First-principles data

With r²SCAN+rVV10, we obtain for a free-standing 2D crystal of PbSn3O4 a calculated band-gap energy of 3.08 eV.

With r2SCAN meta-GGA, we obtain for the Ru2CrLi (110) surface (Fm-3m, #225) (film thickness 8.2 Å) (remark: doubtful) a calculated band-gap energy of 0.00 eV.

Calculations on a free-standing 2D crystal of BiSb3Se2Te4 (Pm, #6) (layer number N = 1) with HSE06@PBE yield a calculated band-gap energy of 1.20 eV.

With DFT (PBE), we obtain for the SnTiS4 (110) surface (Imma, #74) (film thickness 5.0 Å) a calculated band-gap energy of 0.77 eV.

Calculations on cuprite (red copper oxide) with HSE06 hybrid DFT yield a calculated band-gap energy of 2.08 eV. As measured, it has a band gap of 2.17 eV (cuprite).

Calculations on the InPd2Lu2 (100) surface (P4/mbm, #127) (film thickness 7.5 Å) with SCAN yield a calculated band-gap energy of 0.00 eV.

Calculations on ordered Ba1.5Ca1.5Hg2 (Amm2, #38) with DFT (PBE) yield a calculated band-gap energy of 0.00 eV.

With HSE06@PBE, we obtain for β-GaInO3 a calculated band-gap energy of 3.38 eV. In experiments on it, the band gap is 3.3 eV (β-Ga2O3 type, approximate).

Calculations on chalcopyrite zinc tin diphosphide (I-42d, #122) with HSE06@PBE yield a calculated band-gap energy of 1.79 eV. In experiments on it, the band gap is 1.45 eV (chalcopyrite, 300 K, direct, undoped).

With HSE03, we obtain for Ta2NaKO6 (Pmm2, #25) a calculated band-gap energy of 3.30 eV.

With DFT (PBEsol), we obtain for the cadmium monoxide (001) surface (P42/mnm, #136) (film thickness 3.6 Å) a calculated band-gap energy of 1.36 eV. When CdO (Fm-3m) is measured, the optical gap is 2.3 eV (undoped).

With DFT (PBEsol), we obtain for the (10-10) surface of wurtzite AlSb (P63mc) (11.3 Å film) a calculated band-gap energy of 0.96 eV. In experiments on bulk AlSb (zincblende, F-43m), the band gap is 1.63 eV.

Calculations on the CuNiCoRu (100) surface (I-4m2, #119) (film thickness 5.3 Å) with DFT (PBEsol) yield a calculated band-gap energy of 0.00 eV.

Calculations on the scheelite-type NaO4I (001) surface (film thickness 8.8 Å) with SCAN yield a calculated band-gap energy of 2.75 eV.

With DFT (PBEsol), we obtain for the BiTlCl4 (010) surface (Cmmm, #65) (film thickness 20.2 Å) a calculated band-gap energy of 1.66 eV.

Calculations on the PbFCl-type lanthanum oxide chloride (100) surface (film thickness 8.1 Å) with DFT (PBEsol) yield a calculated band-gap energy of 4.27 eV.

Calculations on LaCsSi4 (C2221, #20) with DFT (PBE) yield a calculated band-gap energy of 0.00 eV.

Calculations on a free-standing 2D crystal of dicopper sulfate (Fddd, #70) (2-layer-thick film) with rVV10 yield a calculated band-gap energy of 1.56 eV.

With DFT (PBEsol), we obtain for the ordered Sn0.5Ge0.5 (100) surface (Pmm2, #25) (hydrogen-terminated film, 11.0 Å thick) a calculated band-gap energy of 0.32 eV.

Calculations on SnSi2O6 (C2, #5) with HSE06@PBE yield a calculated band-gap energy of 5.22 eV.

With PBE0, we obtain for the (10-10) surface of Mg2CdO3 (P-3m1) (10.8 Å film) a calculated band-gap energy of 1.45 eV.

With r2SCAN meta-GGA, we obtain for the L12 InLa3 (111) surface (Pm-3m, #221) (film thickness 14.7 Å) a calculated band-gap energy of 0.00 eV. Measurements on bulk InLa3 (Pm-3m) find a band gap of 0 eV (a metal, no gap).

With DFT (PBEsol), we obtain for AlBN2 (Cm, #8) a calculated band-gap energy of 2.89 eV.

Calculations on the (110) surface of ScAg2 (I4/mmm) (7.6 Å film) with DFT (PBE) yield a calculated band-gap energy of 0.00 eV.